First-principles data

SCAN predicts that Bi2Ba5OTe (space group P4/mmm, tetragonal) has a directionally averaged hole effective mass (harmonic mean) of 0.208 m_0. SCAN gives CrFCl2 (space group Immm, orthorhombic) (-1% isotropic strain within the (001) plane) a directionally averaged hole effective mass (harmonic mean) of 1.877 m_0 and a maximum atom-resolved spin moment of 2.864 Bohr magnetons. HSE06+D3(BJ) predicts that C10H11NTe (space group P-1, triclinic) (under 4 GPa pressure) (remark: doubtful) has a directionally averaged hole effective mass (harmonic mean) of 1.458 m_0. HLE16 predicts that Ti3Si4C7 (space group R3m, rhombohedral) has a directionally averaged hole effective mass (harmonic mean) of 0.762 m_0. r²SCAN+D3(BJ) predicts that alpha-nitrogen (space group Pa-3, cubic) (shear strain of +2.25% between the [001] and [110] directions) (remark: doubtful) has a directionally averaged hole effective mass (harmonic mean) of 8.237 m_0. LDA predicts that PbGe2SeTe2 (space group Cm, monoclinic) has a directionally averaged hole effective mass (harmonic mean) of 0.284 m_0. r²SCAN predicts that TlSrO6I (space group P312, trigonal) (remark: doubtful: two programs disagree under PBEsol) has a directionally averaged hole effective mass (harmonic mean) of 5.711 m_0. r²SCAN+rVV10 gives BiAs2PSe2Te4 (space group Pm) (remark: doubtful: the gap is so narrow that the bands may be inverted) a directionally averaged hole effective mass (harmonic mean) of 0.377 m_0. GGA-PBEsol gives Hf2ZrNi4As4 (space group I-42m) (on the lattice of Hf2ZrNi4Sb4) a directionally averaged hole effective mass (harmonic mean) of 0.424 m_0. HSE06+D3 predicts that C10H4Cl2N4S4 (space group P2_1/c, monoclinic) (remark: doubtful) has a directionally averaged hole effective mass (harmonic mean) of 1.393 m_0. LDA gives ordered Hg0.375Mg0.625S0.875Se0.125 (space group P3m1, trigonal) a directionally averaged hole effective mass (harmonic mean) of 0.346 m_0. HSE predicts that HfBaAsPO8 (space group Cm, monoclinic) (+0.8% isotropic strain within the (100) plane) (remark: doubtful) has a directionally averaged hole effective mass (harmonic mean) of 3.789 m_0. r²SCAN predicts that cubic zinc telluride (shear strain of +2.25% between the [110] and [001] directions) has a directionally averaged hole effective mass (harmonic mean) of 0.245 m_0, an E(ε) − E(0) of 1.577 meV atom⁻¹ and a shear stress of 0.767 GPa. Experimentally, unstrained ZnTe (F-43m) has a hole mass of 0.6 m_e (300 K). rev-vdW-DF2 gives CdGeAl2O5 (space group P3m1, trigonal) (remark: doubtful) a directionally averaged hole effective mass (harmonic mean) of 1.792 m_0. MGGAC predicts that HgAuCsS2 (space group Cmme, orthorhombic) has a directionally averaged hole effective mass (harmonic mean) of 0.764 m_0. r²SCAN+D3(BJ) gives PbH3BrClF (space group Pnma, orthorhombic) (under 2 GPa pressure) a directionally averaged hole effective mass (harmonic mean) of 1.699 m_0. LDA gives Au2SrSe2 (space group C2/c, monoclinic) a directionally averaged hole effective mass (harmonic mean) of 0.752 m_0. SCAN predicts that Ga2Si2S7 (space group C2/m, monoclinic) (remark: doubtful) has a directionally averaged hole effective mass (harmonic mean) of 1.599 m_0. GGA-PBEsol predicts that Ga2AgNaS4 (space group I-42m, tetragonal) (remark: doubtful) has a directionally averaged hole effective mass (harmonic mean) of 0.996 m_0. LDA predicts that ZnMg3CsPAs2 (space group Pmm2, orthorhombic) (-1.5% isotropic strain within the (010) plane) has a directionally averaged hole effective mass (harmonic mean) of 0.368 m_0. LDA predicts that hexagonal diamond silicon (space group P6_3/mmc, hexagonal) (shear strain of +2.25% between the [11-20] and [0001] directions) (remark: doubtful: the gap is so narrow that the bands may be inverted) has a directionally averaged hole effective mass (harmonic mean) of 0.268 m_0. As measured, unstrained Si (phase not stated) has a hole mass of 0.16 m_e (smallest effective mass). r²SCAN predicts that ZrAl2BaO6 (space group P2_1/c, monoclinic) (-1.2% isotropic strain within the (001) plane) has a directionally averaged hole effective mass (harmonic mean) of 1.489 m_0, an E(ε) − E(0) of 2.506 meV atom⁻¹ and a mean in-plane normal stress in the tension-positive convention of -2.295 GPa. optB86b-vdW predicts that ZrS3 (space group Cmcm) (at 4.5 GPa) (remark: doubtful) has a directionally averaged hole effective mass (harmonic mean) of 1.405 m_0. When ZrS3 (P21/m) at ambient pressure is measured, the hole mass is 0.49 m_e (along a, nano-ARPES). GGA-PBEsol gives ordered Mg0.5Cd0.5SiAs2 (space group I-4, tetragonal) a directionally averaged hole effective mass (harmonic mean) of 0.198 m_0, an isotropic shear modulus μ (Hill approximation) of 29.56 GPa, a Young's modulus E in the Hill approximation of 77.01 GPa, a second-order elastic constant C11 of 98.57 GPa and a second-order elastic constant C12 of 49.38 GPa.